| Compound | Symmetry | System | measured | Functional | Remark | Result |
|---|---|---|---|---|---|---|
| BaAg3Sb2(100) surface | C2/m | slab thickness = 7.9 Å | - | LDA | - | DOS within ~0.2 eV of EF 0.212 states/eV per atom |
| B1 YSe(001) surface | - | slab thickness = 5.7 Å | - | LDA | - | DOS within ~0.2 eV of EF 0.417 states/eV per atom |
| Sc3Pt2Ga3(10-10) surface | P-62m | slab thickness = 18.3 Å | - | r²SCAN | - | DOS within ~0.2 eV of EF 0.533 states/eV per atom |
| L12 VRh3(111) surface | - | slab thickness = 8.7 Å | - | r2SCAN+D3(BJ) | - | DOS within ~0.2 eV of EF 1.035 states/eV per atom |
| VW2GeSi5 | Fmm2 | - | - | LDA | - | DOS within ~0.2 eV of EF 0.328 states/eV per atom |
| Zr4GeC2S(11-20) surface | P-6m2 | slab thickness = 8.4 Å | - | r2SCAN+D3(BJ) | - | DOS within ~0.2 eV of EF 0.468 states/eV per atom |
| Pt4Ag | - | (101) film, about 10 Å thick ({531} on the underlying cubic axes), with Ni for the outermost Pt | - | HSE | - | DOS within ~0.2 eV of EF 0.404 states/eV per atom; spin polarization P close to the Fermi level -8.03 %; maximum local spin moment 1.417 Bohr magnetons |
| Co3Al2Si(110) surface | P4/mmm | slab thickness = 5.9 Å | - | GGA-PBEsol | - | DOS within ~0.2 eV of EF 0.552 states/eV per atom; spin polarization P close to the Fermi level -1.52 %; maximum local spin moment 0.156 Bohr magnetons |
| Pd4Au3(010) surface | Immm | slab thickness = 9.9 Å | - | r2SCAN+D3(BJ)-ATM | - | DOS within ~0.2 eV of EF 1.087 states/eV per atom |
| Hf6Sb2As(10-10) surface | P-62m | slab thickness = 19.4 Å | - | vdW-DF | doubtful: the cells may differ in a second way, such as a distortion that only some of them made, so their differences needn't come from the stated change | DOS within ~0.2 eV of EF 0.674 states/eV per atom |
| CeAl | Cmcm | - | ordered moment 1.72 μB (for Ce, by neutron scattering, on a polycrystal) | PBEsol+SOC | - | DOS within ~0.2 eV of EF 2.781 states/eV per atom; maximum local spin moment 0.420 Bohr magnetons; largest absolute orbital contribution to an atom's magnetic moment 0.176 Bohr magnetons |
| Mg2In7 | P-31m | - | - | HSEsol | doubtful | DOS within ~0.2 eV of EF 0.295 states/eV per atom |
| Ca4Pt3 | R-3m | - | - | r2SCAN+SOC | - | DOS within ~0.2 eV of EF 0.327 states/eV per atom |
| ScTiPd2(110) surface | P4/mmm | slab thickness = 6.7 Å | - | SOGGA | - | DOS within ~0.2 eV of EF 0.918 states/eV per atom |
| Cr4AlTe8(001) surface | F-43m | slab thickness = 11.1 Å | - | r²SCAN | - | DOS within ~0.2 eV of EF 0.224 states/eV per atom; spin polarization P close to the Fermi level 66.81 %; maximum local spin moment 3.267 Bohr magnetons |
| Ti4FeNi(010) surface | Cmmm | slab thickness = 14.3 Å | - | r2SCAN+rVV10 | doubtful | DOS within ~0.2 eV of EF 0.866 states/eV per atom; spin polarization P close to the Fermi level 10.74 %; maximum local spin moment 1.592 Bohr magnetons |